First-principles data

Calculations on a sheet of 1T-VTe2 (P-3m1) (2 layers) with LDA yield a magnetization M of 0.00 Bohr magnetons per atom.
Calculations on Hg3S2Te (C2) with HSE06@PBE yield a computed maximum bandgap in the neighbourhood of the Fermi energy of 1.107 eV and a computed E_gap (HOMO-LUMO) of 1.107 eV.
Calculations on Au2Cu2InSn3 (P3m1) with r2SCAN+D3(BJ)-ATM+SOC (remark: doubtful: it includes the strain energy of another functional's geometry) yield a formation energy referenced to the P-3m1 phases of AuCuSn2 and AuCuIn2 of -11.50 meV atom⁻¹.
With PBE+D3(BJ), we obtain for the N_S defect in PtSSe3Sn (P3m1) (1 out of 4) a unit-cell parameter a of 3.747 angstrom, a length of lattice vector c of 10.38 angstrom, a mean distance between the dopant and its 3 nearest neighbours of 2.201 angstrom and a change in cell volume per atom of -3.909 %.
Calculations on the (100) surface of Pd2HgCoO4 (C2/m) (5.9 Å film) with PBE yield a work function φ of 3.69 eV.
With PBEsol, we obtain for a monoclinic gallia(100) slab (film 11.9 angstroms in thickness) a CBM depth below vacuum of 4.88 eV. In the lab, it shows an electron affinity of 4 eV (single crystal, (100) face, photoemission spectroscopy).
Calculations on Sn substituting for Al (next to 4 Rh and 4 Ru) in Ru3Rh2Al5 (C2/m) (20% Sn) with PBEsol yield a unit-cell parameter a of 12.83 angstrom, a unit-cell parameter b of 4.274 angstrom, a length of lattice vector c of 5.248 angstrom, a mean distance between the dopant and its 8 nearest neighbours of 2.633 angstrom and a change in cell volume per atom of 4.861 %.
Calculations on O6SnSr2Zr (I4/m) with PBEsol yield a V/N of 13.5 Å³/atom.